According to GGA-PBEsol, Cu<sub>2</sub>ZnBr<sub>4</sub> (space group P-42m, tetragonal) has a Debye characteristic temperature from elastic data of 177.8 K.
At the GGA-PBEsol level, MgHg<sub>2</sub>O<sub>3</sub> (space group Immm, orthorhombic) shows a Debye characteristic temperature from elastic data of 170.5 K.
At the MACE-MPA-0 (machine-learned potential) level, ZnGa2Te2Se2 (space group C2) shows a Debye characteristic temperature from elastic data of 211.8 K.
According to r²SCAN, MgGa<sub>2</sub>SnN<sub>4</sub> (space group I-42m, tetragonal) has a Debye characteristic temperature from elastic data of 552.1 K.
According to PET-OMAD-S (machine-learned potential), HfPd<sub>2</sub>Al (space group P6<sub>3</sub>/mmc, hexagonal) has a Debye characteristic temperature from elastic data of 302.7 K. Measurements on HfPd2Al (cubic Heusler, Fm-3m) find a Debye temperature of 177 K (calorimetric, heat capacity).
At the GGA-PBEsol level, HfTi<sub>2</sub>Fe<sub>3</sub>Al<sub>6</sub> (space group Imm2, orthorhombic) shows a Debye characteristic temperature from elastic data of 438.6 K.
According to GGA-PBEsol, LiThNSe (space group R-3m, rhombohedral) has a Debye characteristic temperature from elastic data of 311.5 K.
According to GGA-PBEsol, Ba<sub>2</sub>Bi<sub>2</sub>O<sub>2</sub>S<sub>3</sub> (space group C2/m, monoclinic) has a Debye characteristic temperature from elastic data of 229.6 K.
At the HSE level, AcSBr (space group P4/nmm, tetragonal) shows a Debye characteristic temperature from elastic data of 179.0 K.
According to GGA-PBEsol, Ba<sub>2</sub>CN<sub>2</sub>Cl<sub>2</sub> (space group C2/m, monoclinic) has a Debye characteristic temperature from elastic data of 211.3 K.
According to PET-OMat-S (machine-learned potential), PtPdCo3Ni (space group R3m) has a Debye characteristic temperature from elastic data of 348.7 K.
According to LDA, Sc<sub>3</sub>GeSe<sub>2</sub> (space group Immm, orthorhombic) has a Debye characteristic temperature from elastic data of 418.5 K.